Simulation summary

Calculations on CuPt-ordered In0.5Ga0.5Sb(11-20) surface (t_film = 6.8 Å) with GGA-PBE yield an electron affinity χ of 4.4 eV. Calculations on As2 Fe8 Pb1 Sb1 in I4mm, No. 107 with GGA-PBEsol yield a net magnetization of 1.4 Bohr magnetons per atom. With PW91, we obtain for C1 Hf2 N1 in Pmmn, No. 59 a DOS within ~0.2 eV of EF of 0.190 states/eV per atom. Calculations on a 2D sheet of Bi2 Se1 Te2 in R-3m, No. 166 (number of layers: 2) with PBE+D4 yield a theoretical band-gap energy of 0.5 eV. In experiments on bulk Bi2 Se1 Te2 (kawazulite, rhombohedral tetradymite-type, R-3m), the band gap is 0.3 eV (single crystal, 295 K, infrared reflectance with Kramers-Kronig analysis). With vdW-DF2, we obtain for a Bi dopant on a Se site (site 4 of 5) in a sheet of S1 Se5 Sn3 (sublattice concentration 1/15) (remark: doubtful) a vacuum work function of 5.5 eV. With B3LYP, we obtain for S3 Se1 Sn1 Zr1 in P3m1, No. 156 a theoretical width of the largest electronic gap close to EF of 1.706 eV and a theoretical energy gap between occupied and unoccupied states of 1.706 eV. With r2SCAN+rVV10, we obtain for a 2D sheet of Bi3 Sb1 Se1 Te5 in Cm, No. 8 (1L) (remark: doubtful) a hole effective mass (harmonic mean over directions) of 0.366 m0. With LDA, we obtain for ordered Ga0.5Al0.5 in Pm, No. 6 (remark: doubtful: it includes the strain energy of another functional's geometry) an E_form of 0.0 eV per atom. Calculations on CsCl-type potassium iodide(110) surface (t_film = 9.2 Å) with r2SCAN+D4 yield an ionization potential of 5.2 eV. Experiment gives KI (Fm-3m) an ionisation energy of 7.19 eV (photoelectric threshold). Calculations on ordered In0.5Ga0.5Se in R3m, No. 160 with PBE+D3(BJ) yield a volume per atom of 27 A^3/atom. Calculations on As2 In3 P1 in Imm2, No. 44 with SCAN yield a theoretical band-gap energy of 0.2 eV. When As2 In3 P1 (alloy, F-43m) is measured, the band gap is 0.7 eV (0 K, transmission edge and photoluminescence). Calculations on an As dopant on a S site in Mo1 S2 Se2 Ta1 in P-6m2, No. 187 (sublattice concentration 1/8) with rev-vdW-DF2 yield a DOS within ~0.4 eV of EF of 0.418 states/eV per atom. With GGA-PBE, we obtain for a neutral vacant Zn site in ordered Mg0.25Zn0.75O in P-43m, No. 215 (32-site supercell, all Δμ = 0 relative to the elemental phases) an energy of formation of 5.5 eV. With HSE, we obtain for a 2D sheet of Fe1 P1 Te3 an ionization potential of 5.8 eV. Calculations on CoAgCu in P21/m with MACE-MPA-0 (machine-learned potential) yield an E_form of 0.3 eV per atom. Calculations on Al4 As2 Bi1 Sb1(11-20) surface in R3m, No. 160 (t_film = 10.7 Å) with GGA-PBE yield a theoretical min. direct gap of 0.738 eV. Calculations on a neutral Sb-on-In antisite (site 1 of 6) in As2 In3 Sb1 in Pm, No. 6 (supercell of 24 atoms) with r²SCAN yield a theoretical energy gap between occupied and unoccupied states of 0.000 eV. With GGA-PBE, we obtain for a neutral S-on-Li antisite (site 2 of 4) in ordered Na0.5Li0.5S in P3m1, No. 156 (48-site supercell, all Δμ = 0 relative to the elemental phases) an energy of formation of 3.7 eV. Calculations on the (11-20) surface of TlIn in R-3m (8.7 Å film) with revPBE yield a surface energy γ of 0.2 J/m2. Calculations on a Fe dopant on a Mo site in 3R-molybdenum ditelluride in R3m, No. 160 (with 25% iron) with LDA yield a M_tot per cell of 2 μ_B and a maximum local spin moment of 1.850 μ_B. Calculations on manganese aluminum boride MAB phase in Cmmm, No. 65 with AM05 yield a DOS within ~0.4 eV of EF of 0.665 states/eV per atom, a spin polarization near the Fermi level of 2.10 % and a maximum local spin moment of 0.058 μ_B. In the lab, it shows an ordered moment of 0.71 μB (for Mn, 1.6 K, neutron powder diffraction). Calculations on a 2D sheet of ordered In0.5Ga0.5S in P-3m1, No. 164 (number of layers: 2) with PBEsol+D3 yield an electron effective mass of 0.21 m0. Calculations on C1 Hf1 N2 Zr2 in P-3m1, No. 164 with r²SCAN yield a DOS within ~0.4 eV of EF of 0.277 states/eV per atom. With GGA-PBEsol, we obtain for V2N in I41/amd a DOS within ~0.2 eV of EF of 0.877 states/eV per atom. With GGA-PBEsol, we obtain for a Bi dopant on a Ti site (site 3 of 3) in Hf2 N7 Ti5 in P-1, No. 2 (sublattice concentration 1/10) a substitutional energy of 8.2 eV. Calculations on a neutral N interstitial in GeSi5N8 in Pm (28-atom cell, from the pure elements) with GGA-PBE (remark: doubtful) yield an energy of formation of 5.1 eV. With PET-OMat-S (machine-learned potential), we obtain for Mo2 Nb1 W1 in Cmmm, No. 65 a bulk modulus of 241 GPa. Calculations on an O dopant on a N site (site 1 of 3) in ordered Zr0.2Ti0.8N in Immm, No. 71 (with 10% oxygen) with LDA yield a DOS within ~0.4 eV of EF of 0.413 states/eV per atom. Calculations on Nb1 Ti5 in Cm, No. 8 with GGA-PBE yield an E_form of 0.0 eV per atom. Calculations on the (010) surface of Fe2Co in Fmmm (4.0 Å film) with GGA-PBEsol yield a surface energy γ of 2.7 J/m2. With GGA-PBEsol, we obtain for Fe1 P1 Ta1(010) surface in Pnma, No. 62 (t_film = 7.1 Å) (remark: doubtful) a DOS within ~0.2 eV of EF of 0.822 states/eV per atom. With GGA-PBEsol, we obtain for a neutral O interstitial in PtNi3Si4 in Amm2 (32-atom cell, from the pure elements) an energy of formation of -0.6 eV.